Calculated properties

Calculations on BaBe(PO₄)F (P2₁/c, no. 14) with r2SCAN yield a volume of 13.5 Å³ per atom. As measured, BaBe(PO4)F (P1) has a volume of 12.49 Å³/atom (diffraction).
With r2SCAN+D4, we obtain for YSc₃Hf₅Ge₈Se₂₄ (Cm, no. 8) a volume of 24.8 Å³ per atom.
With r2SCAN, we obtain for SnB₂O₄ (Pbcn, no. 60) a volume of 11.5 Å³ per atom.
Calculations on Cs2Mn4Se5 (I4/m) with r2SCAN+rVV10 yield a volume of 29.4 Å³ per atom.
Calculations on Fe2Ga5N7 (Imm2) with r2SCAN yield a volume of 11.4 Å³ per atom.
Calculations on NaScHf₂S₆ (P3̄1m, no. 162) with r2SCAN yield a volume of 24.2 Å³ per atom.
Calculations on ThTiO4 (I41/a) with PBEsol yield a volume of 12.8 Å³ per atom.
Calculations on Cu₁₆In₈Al₇TcS₃₂ (P4̄, no. 81) with r2SCANh yield a volume of 19.8 Å³ per atom.